Computed values

Task: estimate the PBEsol result for Ta2W2Ge3Si5 [Pm] (+2.4% uniaxial strain along [001]).
Answer: theoretical band gap 0.00 eV

Task: estimate the PBEsol result for indium gallium aluminum nitride (InGa2Al3N6) [Cm] (+3% strain along [100], no Poisson relaxation).
Answer: theoretical band gap 2.16 eV

Task: estimate the PBE result for a two-dimensional structure of HfSTe.
Answer: a-axis lattice constant 3.800 angstrom, ⟨d_NN⟩ 2.665 angstrom, vertical distance between the top and bottom atoms 3.194 angstrom, shortest Te nearest-neighbour distance 2.905 angstrom and longest Te–neighbour distance in the first coordination sphere 2.905 angstrom

Q: What does PBE+D3(BJ) give for tin zinc oxide (SnZnO2) [Pm]?
A: The average volume per atom is 18.2 Å^3/atom.

Task: estimate the PBEsol result for cubic perovskite strontium titanate (under 4.5 GPa).
Answer: average volume per atom 11.6 Å^3/atom
As measured, SrTiO3 (Pm-3m) at ambient pressure has a volume of 11.91 Å³/atom (diffraction).

Q: What does SevenNet-l3i5 (machine-learned potential) give for copper aluminum gallium oxide (Cu2AlGaO4) [P-3m1]?
A: The polycrystalline shear modulus in the Voigt-Reuss-Hill approximation is 64.07 GPa, the E_Hill is 170.1 GPa, the elastic constant C11 is 239.1 GPa, the elastic constant C12 is 80.39 GPa, the elastic constant C13 is 106.0 GPa and the elastic constant C33 is 508.7 GPa.

Task: estimate the LDA result for Sn3GeO8 [Pmmm] (-1.5% biaxial strain in the (001) plane, other dimensions held).
Answer: effective mass of electrons 0.19 m_e

Q: What does rev-vdW-DF2 give for GeSi4C4Sn [P3m1] (+0.75% biaxial strain in the (0001) plane)?
A: The theoretical band gap is 0.00 eV.

Task: estimate the LDA result for TaNb3Co8 [P3m1] (spins ferromagnetic).
Answer: average DOS within approximately ±0.4 eV of the Fermi level 1.462 states/eV per atom and maximum atom-resolved spin moment 0.001 μ_B

Task: estimate the PBE result for Bi4NO4Br [C2/m] (-3% [010] uniaxial strain).
Answer: theoretical band gap 0.65 eV

Task: estimate the HSE06@PBE result for gallium aluminum antimonide (GaAlSb2) [P3m1].
Answer: theoretical lowest direct band-gap energy E_dir 0.758 eV

Task: estimate the MACE-MPA-0 (machine-learned potential) result for rock-salt ScS [Fm-3m] (remark: without LO-TO splitting).
Answer: ω_max(Γ) 283 1/cm

Q: What does SevenNet-0 (machine-learned potential) give for barium silver oxide (BaAg2O2) [P-3m1] (remark: doubtful: it relaxed to a cell whose proportions differ from the given one's by over 8%)?
A: The wavenumber of the lowest-lying optical phonon at the Brillouin zone centre (negative if imaginary) is 21.94 1/cm.

Task: estimate the LDA result for B2 RuTa [Pm-3m].
Answer: average volume per atom 15.1 Å^3/atom
Measurements on it find a volume of 16.19 Å³/atom (diffraction).

Task: estimate the PBE result for sodium lanthanum zirconium oxide (NaLaZr2O6) [Amm2].
Answer: average volume per atom 14.3 Å^3/atom

Q: What does r2SCAN give for lead germanide (PbGe7) [P3m1] (+2.4% [1-100] uniaxial strain)?
A: The average DOS within approximately ±0.2 eV of the Fermi level is 0.115 states/eV per atom.

Task: estimate the PBE result for B2 PdCu.
Answer: average volume per atom 13.7 Å^3/atom
Measurements on it find a volume of 13.34 Å³/atom (diffraction).

Q: What does MACE-MPA-0 (machine-learned potential) give for strontium ruthenium niobium oxide (Sr2RuNbO6) [P4/mmm]?
A: The polycrystalline shear modulus in the Voigt-Reuss-Hill approximation is 64.62 GPa, the E_Hill is 169.9 GPa, the elastic constant C11 is 270.4 GPa, the elastic constant C12 is 101.5 GPa, the elastic constant C13 is 102.3 GPa and the elastic constant C33 is 228.8 GPa.

Q: What does PBE give for CaMnO3 [Pnma] (spins alternating (001) planes)?
A: The magnetic moment per atom is 0.00 μ_B/atom.

Q: What does PBE+D3(BJ) give for hafnium tin platinum sulfide (Hf2SnPtS8) [P2/m] (-1.6% [100] uniaxial strain)?
A: The harmonic mean of the directional hole effective masses is 0.675 m_e, the strain energy is 2.442 meV atom⁻¹ and the σ_uniaxial (tensile > 0) is -2.268 GPa.

Q: What does r2SCAN give for hcp copper?
A: The bulk modulus K is 161 GPa.
Measurements on Cu (Fm-3m) find a bulk modulus of 139 GPa (extrapolated to 0 K).

Q: What does AM05 give for matlockite-type BaFCl [P4/nmm] (+1% uniaxial strain along [110], other dimensions held)?
A: The harmonic mean of the directional hole effective masses is 1.596 m_e, the strain energy is 0.305 meV atom⁻¹ and the σ_uniaxial (tensile > 0) is 0.646 GPa.

Task: estimate the PBEsol result for KFeCl4 (potassium tetrachloroferrate(III)) [P2_1/c] (ferromagnetic order).
Answer: magnetic moment per atom 0.83 μ_B/atom

Q: What does PBE give for 21R-silicon carbide (remark: doubtful: it includes the strain energy of another functional's geometry)?
A: The ΔE_f is -0.27 eV atom⁻¹.
As measured, SiC (3C, F-43m) has a formation enthalpy of -64 kJ/mol.